First-principles data

When PbHgSTe (R3m) is calculated with MACE-MPA-0 (machine-learned potential), the volume is 36.1 Å³ per atom.
We ran DFT (PBEsol) on ordered In₀.₅Al₀.₅Sb (P3m1) and found that its lattice constant a is 4.469 Å, its lattice constant c is 7.365 Å, its density is 5.023 g/cm³ and its mean distance to the nearest neighbour is 2.710 Å.
We ran DFT (r2SCAN) on TaNb₄VN₆ (P6̄) (-1% uniaxial strain along [1-100]) and found that its mean transverse strain is 0.259 %.
We ran DFT (r2SCAN) on Li₃Ag₃Sn₂ (R3m) (-0.5% uniaxial strain along [1-100]) and found that its density of states within about 0.2 eV of the Fermi level is 0.244 states/eV per atom, its energy relative to the unstrained cell is -0.251 meV/atom and its uniaxial stress, positive in tension is 0.142 GPa.
When ordered W₀.₇₅Mo₀.₂₅Se₂ (P6̄m2) is calculated with PBE+D3(BJ), the volume is 19.8 Å³ per atom.
We ran DFT (PBEsol) on D03-ordered Fe₃Al and found that its formation energy is -0.20 eV per atom. As measured, it has a formation enthalpy of -78 kJ/mol (assessed experimental data).
We ran vdW-DF-cx on Fe2CrO4 (C2/c) (on the lattice of Mn2CrO4) and found that its density of states within about 0.4 eV of the Fermi level is 0.726 states/eV per atom, its spin polarisation near the Fermi level is -14.50 % and its largest spin moment on one atom is 3.587 μB.
When a sheet of Bi2SeTe2 (+1% uniaxial strain in its plane, at right angles to a shortest lattice vector) is calculated with DFT (PBE), the calculated band gap is 0.98 eV.
When Si₇C₃Ge₄ (R3m) (-1% biaxial strain in the (0001) plane) is calculated with DFT (PBE), the volume is 16.2 Å³ per atom.
We ran DFT (PBEsol) on MgInAlO₄ (R3m) (remark: without LO-TO splitting) and found that its highest zone-center phonon is 704 cm⁻¹.
When CoNi₃Ge₂Si₂ (Pm) (+0.5% biaxial strain in the (001) plane) is calculated with AM05, the volume is 12.4 Å³ per atom.
We ran rigid-ion Morse (force field) on Mg2GeSiO6 (Cc) (+2.4% biaxial strain in the (010) plane) and found that its mean in-plane stress, positive in tension is 4.012 GPa.